Task: estimate the DFT-PBEsol result for zinc-blende BeSe [F-43m] (+2.25% shear strain between [001] and [110]).
Answer: strain energy 1.794 meV atom⁻¹ and shearing stress (τ) 1.511 GPa

Q: What does MACE-MPA-0 (machine-learned potential) give for MgZn2In2O6 [R3m]?
A: The lowest zone-center optical phonon frequency (negative if imaginary) is 54.01 cm^-1.

Task: estimate the MACE-MPA-0 (machine-learned potential) result for Ba2Sr2AsSbBr2 [P2/m] (remark: without LO-TO splitting).
Answer: highest Γ-point phonon frequency 138 cm^-1

Task: estimate the DFT-r2SCAN result for Y3PdAg2 [P4/mmm] (on the lattice of Sc3PdAg2).
Answer: computed E_g 0.00 eV

Task: estimate the HISS result for LaNiPdAs2 [I-4m2] (+1.5% biaxial strain in the (110) plane) (remark: without LO-TO splitting).
Answer: highest Γ-point phonon frequency 227 cm^-1

Q: What does PBE0 give for Pb2Zn3S2Se3 [R3m]?
A: The computed E_g is 1.55 eV.

Q: What does DFT-HSE06 give for HfVW [P3m1]?
A: The mean density of states in a window of roughly ±0.2 eV centred on E_F is 0.762 states/eV per atom and the mean Fermi velocity ⟨v_F⟩ is 3.889 10⁵ m/s.

Task: estimate the DFT-r2SCAN result for SnCu [P6/mmm].
Answer: mass density 7.912 g/cm³, mean distance to the closest neighbouring atom 2.715 Å, a 5.375 Å, c lattice constant 4.585 Å and shortest distance between tin and a neighbouring atom 2.688 Å

Task: estimate the DFT-PBEsol result for NbW2TiC4 [Cmm2].
Answer: Debye temperature from elastic wave velocities 585.4 K

Task: estimate the HSE06+D3(BJ) result for BiSbSe2Te [Cm].
Answer: electron band mass 0.42 m_0

Task: estimate the vdW-DF3-opt1 result for dimagnesium carbide [Fm-3m] (+3% biaxial strain in the (001) plane).
Answer: atomic volume 14.1 Å³/atom

Q: What does SevenNet-l3i5 (machine-learned potential) give for sodium pentasulfide [C2/m]?
A: The G_H is 7.75 GPa, the polycrystalline Young's modulus (Hill) is 20.94 GPa, the Poisson's ratio (Voigt–Reuss–Hill average) is 0.352, the polycrystalline P-wave velocity is 3.937 km s⁻¹, the polycrystalline transverse sound velocity is 1.881 km s⁻¹ and the Debye temperature from elastic wave velocities is 223.6 K.

Q: What does DFT-HSE06 give for HfSTe [C2/m] (remark: doubtful: it includes the strain energy of another functional's geometry)?
A: The E_form is -1.36 eV per atom.

Task: estimate the DFT-PBEsol result for Ba4Li3AgAs4 [Imm2].
Answer: atomic volume 26.4 Å³/atom

Task: estimate the DFT-r2SCAN result for In3Al2P2Sb3 [R3m] (+3% biaxial strain in the (0001) plane).
Answer: atomic volume 30.2 Å³/atom

Task: estimate the DFT-HSE06 result for NbRu2Al [Fm-3m] (+0.5% biaxial strain in the (001) plane).
Answer: lowest zone-center optical phonon frequency (negative if imaginary) 206.4 cm^-1

Q: What does SevenNet-0 (machine-learned potential) give for CuAsTe [Pmn21] (remark: without LO-TO splitting)?
A: The highest Γ-point phonon frequency is 184 cm^-1.

Q: What does DFT-PBEsol give for Sc2SbTe [P4/mmm]?
A: The mean density of states in a window of roughly ±0.2 eV centred on E_F is 0.487 states/eV per atom, the mean Fermi velocity ⟨v_F⟩ is 5.445 10⁵ m/s, the G_H is 39.38 GPa, the polycrystalline Young's modulus (Hill) is 99.90 GPa, the c11 is 119.5 GPa and the c12 is 74.70 GPa.

Q: What does DFT-PBEsol give for RuPdP [P4/nmm] (on the lattice of CoPdP)?
A: The mean density of states in a window of roughly ±0.2 eV centred on E_F is 0.728 states/eV per atom, the intraband plasma frequency ω_p (isotropic average) is 4.886 eV, the free-carrier plasma energy in the ab plane is 5.485 eV, the bare c-axis plasma frequency ω_p,c is 3.386 eV, the (ρλ)_avg over directions is 8.803 10⁻¹⁶ Ω m² and the resistivity–mean free path product in the basal plane is 7.332 10⁻¹⁶ Ω m².

Q: What does DFT-PBEsol give for Cs2CdBr [Cmcm]?
A: The E_form is -0.92 eV per atom.

Task: estimate the DFT-PBEsol result for PdAuCuZn [Pmmm].
Answer: mean density of states in a window of roughly ±0.2 eV centred on E_F 0.188 states/eV per atom, mean Fermi velocity ⟨v_F⟩ 7.248 10⁵ m/s, G_H 60.91 GPa, polycrystalline Young's modulus (Hill) 163.3 GPa, intraband plasma frequency ω_p (isotropic average) 5.817 eV and (ρλ)_avg over directions 14.75 10⁻¹⁶ Ω m²

Task: estimate the PET-OMat-S (machine-learned potential) result for YInSe2 [R3m].
Answer: c44 14.72 GPa, Poisson's ratio (Voigt–Reuss–Hill average) 0.284, polycrystalline P-wave velocity 3.412 km s⁻¹, polycrystalline transverse sound velocity 1.874 km s⁻¹ and Debye temperature from elastic wave velocities 202.2 K

Task: estimate the DFT-HSE06 result for VB4 [Immm].
Answer: lowest zone-center optical phonon frequency (negative if imaginary) 424.2 cm^-1

Q: What does MACE-MPA-0 (machine-learned potential) give for Hf4AsC2S [P-6m2] (remark: without LO-TO splitting)?
A: The highest Γ-point phonon frequency is 424 cm^-1.

Q: What does MACE-MPA-0 (machine-learned potential) give for gallium phosphate [I-4] (+1% uniaxial strain along [110])?
A: The atomic volume is 16.1 Å³/atom.
When unstrained GaPO4 (P3121) is measured, the volume is 12.60 Å³/atom (173 K, diffraction).

Task: estimate the LDA (VWN) result for CeIrSi3 [I4mm] (remark: doubtful).
Answer: magnetic moment 0.03 Bohr magnetons per atom

Task: estimate the DFT (LDA) result for InPbS3 [P-31m].
Answer: mean density of states in a window of roughly ±0.2 eV centred on E_F 0.050 states/eV per atom

Q: What does r²SCAN+rVV10 give for ZrTiMo [P3m1]?
A: The E_form is 0.02 eV per atom.

Task: estimate the DFT-r2SCAN result for CsLi2BiBr6 [R-3] (-0.5% biaxial strain in the (10-10) plane).
Answer: strain energy 0.145 meV atom⁻¹ and average in-plane stress (tensile positive) -0.128 GPa

Q: What does HISS give for ordered Hf0.5Zr0.5In0.5Ga0.5 [P4mm]?
A: The computed E_g is 0.00 eV.

Q: What does DFT-HSE06 give for Zr2MoAu [Fm-3m]?
A: The bulk elastic modulus is 158 GPa.

Q: What does r²SCAN+rVV10 give for GeBi2Se4 [R-3m] (at 1 GPa)?
A: The atomic volume is 26.4 Å³/atom.